HSE06@PBE predicts that spinel Mg$_2$SiO$_4$ has a calculated electronic band gap of 6.93 eV. Experimentally, Mg2SiO4 (forsterite, Pnma) has a band gap of 8.8 eV (298 K, approximate value).

PBE gives KCdCO$_3$F [P$\bar{6}$m2] a V/N of 14.6 A^3/atom. In the lab, KCdCO3F (P-6m2) shows a volume of 14.44 Å³/atom (293 K, diffraction).

PBEsol+D3(BJ) predicts that AgIn$_4$AuSn$_4$ [C2] has a mean density of states in a window of roughly ±0.2 eV centred on E$_F$ of 0.433 states/eV per atom.

PBE gives CoNi3Si8 [R-3m] a lattice parameter a of 3.825 Å, a cell length c of 37.49 Å, a mass density of 4.822 g/cm³ and an average nearest-neighbor distance ⟨d$_{NN}$⟩ of 2.322 Å.

PBE predicts that thortveitite-type Mg2As2O7 [C2/m] (-3% biaxial strain in the (010) plane) has an E$_{strained}$ − E$_{unstrained}$ of 11.33 meV/atom and an average in-plane stress (tensile positive) of -4.899 GPa.

PBEsol predicts that CaTiO$_3$ [R3m] has a V/N of 11.6 A^3/atom. In experiments on CaTiO3 (Pnma), the volume is 11.18 Å³/atom (298 K, diffraction).

rev-vdW-DF2 predicts that SnCd3Se2Te2 [P4mm] (+1.6% uniaxial strain along [110], other dimensions held) has an average nearest-neighbor distance ⟨d$_{NN}$⟩ of 2.886 Å, a shortest Se–neighbor distance in the first coordination shell of 2.824 Å and a maximum distance from Se to its first-shell neighbors of 3.035 Å.

HSE06@PBE predicts that CdZn$_3$Se$_2$Te$_2$ [Pm] (external pressure of 0.5 GPa) has a calculated minimum vertical band gap of 1.448 eV.

r2SCAN predicts that β-quartz SiO$_2$ (ε$_{biax}$ = -2% in the (11$\bar{2}$0) plane) has an electron effective mass of 0.53 m_0. As measured, SiO2 (amorphous) has an electron mass of 0.5 m_e (film, tunnelling effective mass, thermally grown thin oxide, Fowler-Nordheim tunnelling).

PET-OMat-S (machine-learned potential) gives KNbO3 [Pm-3m] a softest optical mode frequency at q = 0 (negative if unstable) of -215.3 cm⁻¹.

HSE06 gives HfMoAs2O2 [C2/m] a calculated electronic band gap of 0.00 eV.

PET-OMAD-S (machine-learned potential) gives TiOF$_2$ [P4/mmm] (external pressure of 6 GPa) a V/N of 13.3 A^3/atom.

r2SCAN gives Pb$_3$Sn$_2$ZnTe$_6$ [P4mm] a calculated electronic band gap of 0.00 eV.

PBE gives CaLaTa$_2$O$_6$ [Fm$\bar{3}$m] a mean density of states in a window of roughly ±0.2 eV centred on E$_F$ of 0.346 states/eV per atom.

PBE+D3(BJ) predicts that a two-dimensional (2D) nanosheet of Ga$_2$SeS (both in-plane lattice constants changed by +4.5%) (remark: doubtful) has an electron affinity (EA) of 4.41 eV.

PBE predicts that WV3Se2Te6 [P3m1] has a net magnetization of 0.20 μ_B/atom.

PET-MAD-S 1.6 (machine-learned potential) gives HfTaCSi [R3m] a compression modulus of 179 GPa.

PET-OMat-S (machine-learned potential) predicts that C14 ZrMn2 [P63/mmc] (+1.5% uniaxial strain along [11-20]) has an E$_{strained}$ − E$_{unstrained}$ of 0.613 meV/atom and a uniaxial tensile stress (negative in compression) of 0.921 GPa.

PBE gives Ge3Si3N8 [Imm2] (-4.5% uniaxial strain along [100]) (remark: doubtful) an E$_{strained}$ − E$_{unstrained}$ of 30.72 meV/atom.

EAM (force field) predicts that Fe$_2$CoNi [P4/mmm] (remark: doubtful: it relaxed to a cell whose proportions differ from the given one's by over 8%) has a compression modulus of 157 GPa.

PBEsol gives ScMn6Ge6 [P6/mmm] a net magnetization of 0.88 μ_B/atom.

LDA predicts that wurtzite BN (-1% strain applied along the [1$\bar{1}$00] axis) (remark: without LO-TO splitting) has a highest Γ-point phonon frequency of 1139 cm⁻¹. Measurements on unstrained BN (hexagonal, AA' stacking, P63/mmc) find a highest zone-centre phonon of 1366 cm⁻¹ (Raman spectroscopy).

PBE+D3(BJ) gives Sn$_3$SSe$_5$ [P3m1] (-4.5% strain applied along the [0001] axis) an avg. transverse strain ε$_T$ of 0.754 %.

LDA predicts that Ti7NiSi8 [Pm] (-2.4% biaxial strain in the (001) plane) has a mean density of states in a window of roughly ±0.4 eV centred on E$_F$ of 0.544 states/eV per atom.